DFT results

Task: estimate the r2SCAN+D3(BJ)-ATM result for Si substituting for As (site 2 of 5) in In4Al3P2As5 (space group P1) (1 in 10).
Answer: calculated largest gap near EF 1.093 eV and calculated occupied-unoccupied gap 0.000 eV

Q: What does GW (G₀W₀@r2SCAN) give for Te substituting for I in NbSe2IBr (space group P-1) (1 in 6)?
A: The calculated largest gap near EF is 0.825 eV and the calculated occupied-unoccupied gap is 0.760 eV.

Q: What does HSE06 hybrid DFT give for the point defect V(Hg)⁰ in HgMg3S4 (space group Cmmm, No. 65) (32-atom simulation cell) (remark: doubtful: the moment doesn't fit the electron count, so bands are partly filled on this k-mesh)?
A: The calculated largest gap near EF is 1.462 eV, the calculated occupied-unoccupied gap is 0.000 eV, the total magnetic moment per cell is 0.751 Bohr magnetons and the largest atomic spin magnetic moment is 0.092 Bohr magnetons.

Q: What does DFT (PBEsol) give for the point defect Ba(Cs) in CsTe (space group Pbam, No. 55) (Ba doping level: 25%) (remark: doubtful: the moment doesn't fit the electron count, so bands are partly filled on this k-mesh)?
A: The calculated largest gap near EF is 0.462 eV and the calculated occupied-unoccupied gap is 0.000 eV.

Q: What does HSE06 hybrid DFT give for the point defect V(Zn)⁰ (site 2 of 2) in Zn2Hg2MgTe5 (space group Cm, No. 8) (30-atom simulation cell) (remark: doubtful: the run may have ended in a false, metastable or unconverged electronic or spin state)?
A: The calculated largest gap near EF is 0.941 eV and the calculated occupied-unoccupied gap is 0.000 eV.

Q: What does MS1 give for monoclinic GaTe?
A: The calculated largest gap near EF is 1.258 eV and the calculated occupied-unoccupied gap is 1.258 eV.
Experimentally, GaTe (C2/m) has a band gap of 1.65 eV (room-temperature photoluminescence peak).

Q: What does HSE12 give for InNbO4 (space group P2/c)?
A: The calculated largest gap near EF is 5.304 eV and the calculated occupied-unoccupied gap is 5.304 eV.

Task: estimate the DD-RSH-CAM result for the point defect Ru(Ta) in M'-TaYO4 (space group P2/c, No. 13) (site fraction 1/4).
Answer: calculated largest gap near EF 4.594 eV, calculated occupied-unoccupied gap 4.594 eV and total magnetic moment per cell 3 Bohr magnetons
Measurements on TaYO4 (P2/c) find an optical gap of 5.1 eV (at an unstated temperature, from absorption and luminescence, on a powder).

Task: estimate the BEEF-vdW result for the point defect P(Se) (site 3 of 4) in HgCd5Se6 (space group R3, No. 146) (site fraction 1/12).
Answer: calculated largest gap near EF 0.362 eV and calculated occupied-unoccupied gap 0.000 eV

Q: What does HSE06 hybrid DFT give for CdSn4Se5 (space group I4)?
A: The calculated largest gap near EF is 0.200 eV and the calculated occupied-unoccupied gap is 0.200 eV.

Task: estimate the HSE06 hybrid DFT result for the point defect S(Se) (site 1 of 7) in Zn2Cd5Se7 (space group Cm, No. 8) (site fraction 1/21).
Answer: calculated largest gap near EF 1.586 eV and calculated occupied-unoccupied gap 1.586 eV

Task: estimate the HSE06 hybrid DFT result for a neutral P-on-As antisite in Cs2Sr2PAs (space group P4mm) (24-atom cell).
Answer: calculated largest gap near EF 1.739 eV and calculated occupied-unoccupied gap 1.739 eV

Q: What does DFT (PBEsol) give for the point defect Na(Mg) in trirutile Ta2MgO6 (site fraction 1/4)?
A: The calculated largest gap near EF is 2.969 eV and the calculated occupied-unoccupied gap is 0.000 eV.
When undoped Ta2MgO6 (P42/mnm) is measured, the band gap is 4.28 eV (absorption edge in optical transmission).

Q: What does GFN1-xTB (tight binding) give for Mo3Se4 (space group R-3)?
A: The calculated largest gap near EF is 0.982 eV and the calculated occupied-unoccupied gap is 0.000 eV.
In the lab, it shows a band gap of 0 eV (Chevrel phase, a metal, no gap).

Task: estimate the TM result for the point defect V(Hg)⁰ (site 1 of 2) in Zn3Hg2CdS6 (space group P3m1, No. 156) (48-atom simulation cell).
Answer: calculated largest gap near EF 0.944 eV and calculated occupied-unoccupied gap 0.000 eV

Task: estimate the HSE06 hybrid DFT result for Ga3In3Sc2N8 (space group Cm, No. 8).
Answer: calculated largest gap near EF 2.242 eV and calculated occupied-unoccupied gap 2.242 eV

Q: What does HSE06 hybrid DFT give for the point defect Hg(Te)⁰ (site 3 of 6) in Hg5CdTe6 (space group P3m1, No. 156) (36-atom simulation cell)?
A: The calculated largest gap near EF is 0.334 eV and the calculated occupied-unoccupied gap is 0.000 eV.

Q: What does HSE06 hybrid DFT give for the point defect Pb(Na) in Au3Na2KAs2 (space group R-3m, No. 166) (site fraction 1/8)?
A: The calculated largest gap near EF is 0.315 eV and the calculated occupied-unoccupied gap is 0.000 eV.

Task: estimate the HSE06 hybrid DFT result for the point defect Hg(Al) in AlScN2 (space group Pmc2_1, No. 26) (site fraction 1/8).
Answer: calculated largest gap near EF 2.146 eV, calculated occupied-unoccupied gap 0.141 eV, total magnetic moment per cell 1 Bohr magnetons and largest atomic spin magnetic moment 0.273 Bohr magnetons

Q: What does HSE06 hybrid DFT give for the point defect Mn(Ag) in SnHgAg2Se2Te2 (space group C2, No. 5) (site fraction 1/8) (remark: doubtful: the moment doesn't fit the electron count, so bands are partly filled on this k-mesh)?
A: The calculated largest gap near EF is 0.233 eV, the calculated occupied-unoccupied gap is 0.000 eV, the total magnetic moment per cell is 4.5 Bohr magnetons and the largest atomic spin magnetic moment is 4.553 Bohr magnetons.

Task: estimate the r2SCAN meta-GGA result for the point defect Li(Al) in delafossite AlAgO2 (space group R-3m, No. 166) (site fraction 1/16).
Answer: calculated largest gap near EF 2.027 eV and calculated occupied-unoccupied gap 0.000 eV
Experimentally, undoped AlAgO2 (3-layer polytype, R-3m) has a band gap of 3.2 eV (powder, diffuse reflectance).

Q: What does HSE06 hybrid DFT give for NaSeAsS (space group Cc, No. 9)?
A: The calculated largest gap near EF is 1.786 eV and the calculated occupied-unoccupied gap is 1.786 eV.

Q: What does DD-RSH-CAM give for HgB2SnO6 (space group R-3)?
A: The calculated largest gap near EF is 5.128 eV and the calculated occupied-unoccupied gap is 5.128 eV.

Task: estimate the r2SCANh result for Y3Sc4AlN8 (space group P2).
Answer: calculated largest gap near EF 1.150 eV and calculated occupied-unoccupied gap 1.150 eV

Q: What does HSE06 hybrid DFT give for the point defect Ge(Pt)⁰ in a sheet of Ge2PtS2Te2 (35-atom simulation cell)?
A: The calculated largest gap near EF is 1.134 eV and the calculated occupied-unoccupied gap is 1.134 eV.

Task: estimate the HSE06 hybrid DFT result for Rb3OI (space group Pm-3m, No. 221).
Answer: calculated largest gap near EF 1.642 eV and calculated occupied-unoccupied gap 1.642 eV

Task: estimate the r2SCAN+rVV10 result for the point defect Se(S) (site 1 of 3) in In2S3 (space group I4_1/amd, No. 141) (site fraction 1/24).
Answer: calculated largest gap near EF 1.361 eV and calculated occupied-unoccupied gap 1.361 eV
When undoped In2S3 (β, I41/amd) is measured, the band gap is 2.0 eV.

Task: estimate the HSEsol result for the point defect Ag(Cu) in SnCuYS3 (space group Ama2, No. 40) (site fraction 1/6).
Answer: calculated largest gap near EF 2.005 eV and calculated occupied-unoccupied gap 2.005 eV

Q: What does HSE06 hybrid DFT give for orthorhombic Bi2SiO5 (space group Cmc2_1, No. 36)?
A: The calculated largest gap near EF is 4.066 eV and the calculated occupied-unoccupied gap is 4.066 eV.

Q: What does HSE06 hybrid DFT give for the point defect Sr(Ca) in cotunnite-type CaF2 (site fraction 1/8)?
A: The calculated largest gap near EF is 9.685 eV and the calculated occupied-unoccupied gap is 9.685 eV.
Measurements on undoped CaF2 (Fm-3m) find a band gap of 12.0 eV (298 K).

Task: estimate the r2SCAN+D3(BJ) result for the point defect Re(Si) in rutile-type SiO2 (site fraction 1/16).
Answer: calculated largest gap near EF 2.642 eV and calculated occupied-unoccupied gap 0.587 eV
Experiment gives undoped SiO2 (P42/mnm) an optical gap of 8.75 eV (single crystal, 290 K, optical absorption threshold).

Task: estimate the optB88-vdW result for the point defect V(N)⁰ (site 6 of 6) in AlGa5N6 (space group Pm, No. 6) (24-atom simulation cell).
Answer: calculated largest gap near EF 1.566 eV and calculated occupied-unoccupied gap 0.000 eV